{"formula": "Mg2TiVIr2Zn2", "sg": "P-4m2", "xc": "HSE", "bulk modulus B [GPa]": 156}
{"formula": "V8Ni", "sg": "I4/mmm", "xc": "r2SCAN+rVV10", "V/N [Å³/atom]": 12.8}
{"formula": "CaLa2Ag6", "sg": "P6/mmm", "case": "-2.4% uniaxial strain along [11-20]", "xc": "OFR2", "DOS near E_F (about ±0.2 eV) [states/eV per atom]": 0.712}
{"formula": "2H-CuAlO2", "sg": "P6_3/mmc", "case": "+0.5% biaxial strain in the (10-10) plane", "xc": "SCAN+rVV10", "average electron effective mass [mₑ]": 0.70}
{"formula": "AuNi2In2", "sg": "I4mm", "xc": "optB88-vdW", "DOS near E_F (about ±0.2 eV) [states/eV per atom]": 0.872}
{"formula": "MnIrPt6", "sg": "I4/mmm", "case": "-1.2% biaxial strain in the (001) plane", "xc": "GGA-PBEsol", "DOS near E_F (about ±0.4 eV) [states/eV per atom]": 1.045, "highest spin moment of any atom [Bohr magnetons]": 3.905, "energy difference ΔE with respect to the unstrained lattice [meV per atom]": 4.941, "average in-plane stress (tensile positive) [GPa]": -4.542}
{"formula": "C4H8N2S2", "sg": "C2/c", "case": "at 2 GPa", "xc": "HSE06+D3", "lattice constant a [angstrom]": 11.78, "unit-cell edge length b [angstrom]": 4.613, "unit cell dimension c [angstrom]": 10.25, "mass density [g/cc]": 1.798, "average nearest-neighbor distance [angstrom]": 1.218, "minimum first-shell coordination distance d_min of S [angstrom]": 1.795}
{"formula": "CsErCdTe3", "sg": "Cmcm", "case": "-0.75% uniaxial strain along [001]", "xc": "GGA-PBEsol", "DOS near E_F (about ±0.4 eV) [states/eV per atom]": 0.852, "electron spin polarization in an energy window around E_F [%]": -74.38, "highest spin moment of any atom [Bohr magnetons]": 2.620, "energy difference ΔE with respect to the unstrained lattice [meV per atom]": 0.280, "σ (uniaxial, tension positive) [GPa]": -0.365}
{"formula": "Nb4Mo3Co2", "sg": "P-3m1", "xc": "r2SCAN+rVV10", "V/N [Å³/atom]": 15.7}
{"formula": "Co2NiCu2", "sg": "C2/m", "case": "-2% uniaxial strain along [010]", "xc": "GGA-PBEsol", "V/N [Å³/atom]": 10.7}
{"formula": "C4Si", "sg": "R3m", "case": "-2.4% uniaxial strain along [0001]", "xc": "r²SCAN", "average electron effective mass [mₑ]": 0.42}
{"formula": "Co2Pd2Fe", "sg": "I4mm", "xc": "PET-OMat-S (machine-learned potential)", "remark": "without LO-TO splitting", "highest optical phonon frequency at Γ [cm⁻¹]": 238}
{"formula": "Na3CaYS4", "sg": "P-43m", "xc": "GGA-PBEsol", "V/N [Å³/atom]": 26.7}
{"formula": "LiCoC4O4", "sg": "P-43m", "case": "at 2 GPa", "xc": "r²SCAN", "V/N [Å³/atom]": 16.3}
{"formula": "Cd3Zn3Se5Te", "sg": "P3m1", "xc": "HSE", "remark": "doubtful: two programs disagree under PBEsol", "directionally averaged hole effective mass (harmonic mean) [mₑ]": 0.335}
{"formula": "cubic CsPbCl3", "sg": "Pm-3m", "case": "+2% uniaxial strain along [110]", "xc": "PET-OMAD-S (machine-learned potential)", "energy difference ΔE with respect to the unstrained lattice [meV per atom]": 0.699, "σ (uniaxial, tension positive) [GPa]": 0.307}
{"formula": "YGa2Sb", "sg": "P4/mmm", "xc": "r²SCAN", "DOS near E_F (about ±0.2 eV) [states/eV per atom]": 0.308}
{"formula": "GePBr", "sg": "P6_3mc", "case": "at 2 GPa", "xc": "CHGNet 0.3.0+D3(BJ) (machine-learned potential)", "V/N [Å³/atom]": 21.8}
{"formula": "C6H8N3O5Re", "sg": "P-1", "xc": "DD-RSH-CAM", "theoretical E_g (direct) [eV]": 6.074}
{"formula": "Ba3Cr2O8", "sg": "R-3m", "case": "+1.5% biaxial strain in the (10-10) plane", "xc": "r²SCAN", "out-of-plane strain ε_⊥ for the (10-10) orientation [%]": -1.484}
{"formula": "Ru4Co", "sg": "Immm", "xc": "r²SCAN", "mass density [g/cc]": 11.86, "average nearest-neighbor distance [angstrom]": 2.561, "lattice constant a [angstrom]": 2.657, "unit-cell edge length b [angstrom]": 3.706, "unit cell dimension c [angstrom]": 13.17, "average nearest-neighbor distance at the 12-coordinate Co site [angstrom]": 2.614}
{"formula": "KHgCl3", "sg": "Pm-3m", "xc": "HSE12s", "remark": "doubtful", "theoretical band gap [eV]": 0.91}
{"formula": "C6H3I2NO3", "sg": "P-1", "xc": "rVV10", "V/N [Å³/atom]": 14.1, "measured": "volume 14.42 Å³/atom (120 K, diffraction)"}
{"formula": "ZrTi2SnS8", "sg": "P2", "case": "on the lattice of ZrTi2SnSe8", "xc": "HSE06+D3(BJ)", "theoretical E_g (direct) [eV]": 1.143}
{"formula": "C5H6N2O4", "sg": "P-1", "case": "+1% biaxial strain in the (010) plane", "xc": "r2SCAN+D3(BJ)-ATM", "theoretical E_g (direct) [eV]": 3.619}
{"formula": "KBa2BiO5", "sg": "Immm", "case": "-1.5% biaxial strain in the (010) plane", "xc": "HSE", "theoretical band gap [eV]": 3.21}
{"formula": "Cu3CoPtNi", "sg": "P4mm", "xc": "EAM (force field)", "remark": "doubtful: it relaxed to a cell whose proportions differ from the given one's by over 8%", "lowest Γ-point phonon frequency excluding acoustic modes (imaginary reported as negative) [cm⁻¹]": 71.48}
{"formula": "IrCo4Ni2", "sg": "R3m", "case": "-3% biaxial strain in the (0001) plane", "xc": "r²SCAN", "V/N [Å³/atom]": 11.0}
{"formula": "ZnTe", "sg": "P6_3/mmc", "case": "at 2 GPa", "xc": "WC", "theoretical band gap [eV]": 0.00, "measured": "ZnTe (phase not stated) at ambient pressure: band gap 2.26 eV (300 K, direct; zincblende and wurtzite not distinguished)"}
{"formula": "PtSeO4", "sg": "Cmcm", "xc": "r²SCAN", "V/N [Å³/atom]": 12.0}
{"formula": "MgCd5S6", "sg": "C222", "xc": "GGA-PBEsol", "theoretical band gap [eV]": 1.36}
{"formula": "TaRuCoGa", "sg": "F-43m", "case": "+2% biaxial strain in the (111) plane", "xc": "DFT-LDA", "total magnetic moment per atom [μB per atom]": 0.19}